DFT results

crystal; symmetry; system; experiment; method; remark; result
ordered InGa0.5Al0.5O3; No. 187; -; -; vdW-DF-C09; -; calculated bandgap 1.59 eV
ZrHf2Nb2N5; No. 44; with the lattice vectors of ZrTi2Nb2N5; -; DFT (PBE); -; "average nearest-neighbor distance 2.181 Å; average nearest-neighbor distance at the 6-coordinate Hf site 2.195 Å"
silicon(IV) oxide; No. 181; +2.4% strain along the [1-100] axis, no transverse cell relaxation; unstrained SiO2 (quartz, P3121): band gap = 9.0 eV (approximate); HSE06@PBE; -; calculated bandgap 7.25 eV
InGaO3; No. 161; -; InGaO3 (β-Ga2O3 type, C2/m): band gap = 3.3 eV (approximate); PW91; -; calculated direct gap E_g,dir 1.326 eV
Ba2TiMoO6; No. 225; -; -; PET-OMat-S (machine-learned potential); without LO-TO splitting; maximum zone-center phonon frequency (no LO-TO splitting) 722 cm-1
ordered Ga0.4Al0.6P0.4As0.6; No. 44; ε_biax = -2% in the (100) plane; -; PET-OMAD-S+D3(BJ) (machine-learned potential); -; "strain energy 8.042 meV per atom; average in-plane stress (σ_xx + σ_yy)/2 (tensile > 0) -3.072 GPa"
Na3As-type trisodium antimonide; -; ε_biax = +1.5% in the (0001) plane; Na3Sb (hexagonal, Na3As type, P63/mmc): band gap = 1.1 eV (n-type); GW (G0W0@PBE); -; calculated direct gap E_g,dir 0.987 eV
lead monoselenide; -; 2D sheet, uniaxial strain of +1% in the sheet plane, transverse to the shortest primitive vector, no Poisson relaxation; -; rVV10; doubtful; hole effective mass (harmonic mean over directions) 0.139 m_e
BiSbSe2Te; No. 160; -; BiSbSe2Te (alloy, R-3m): band gap = 0.26 eV (5 K, onset of infrared transmittance); DFT (PBE); -; calculated bandgap 0.35 eV
yttrium platinum bismuth; No. 216; -; -; SevenNet-0 (machine-learned potential); -; wavenumber of the lowest-lying optical phonon at the Brillouin zone centre (negative if imaginary) 102.2 cm-1
InGaAlN3; No. 44; -; -; DFT (PBEsol); -; calculated bandgap 1.15 eV
NaPt3Al; No. 191; uniaxial strain ∥ [0001]: +1%; -; DFT (PBE); -; avg. transverse strain ε_T -0.265 %
Gd2O3; P-4m2; -; Gd2O3 (cubic D5_3, Ia-3): density = 7.407 g/cm³; DFT (PBEsol); -; "mass per unit volume 7.561 g/cm3; average nearest-neighbor distance 2.286 Å; lattice parameter a 3.787 Å; cell parameter along the c axis 5.550 Å; minimum distance from Gd to any other atom 2.242 Å"
KNa2CuO2; No. 107; -; -; GW (G0W0@PBE); -; calculated bandgap 3.35 eV
ordered In0.25Ga0.25Al0.5Sb; No. 115; uniaxial strain ∥ [110]: +2%; -; PET-OMAD-S+D3(BJ) (machine-learned potential); -; V/N 29.4 Å3/atom
Co6HfZr2Si6; C2/m; +0.8% biaxial strain in the (001) plane; -; CHGNet 0.3.0 (machine-learned potential); -; V/N 13.5 Å3/atom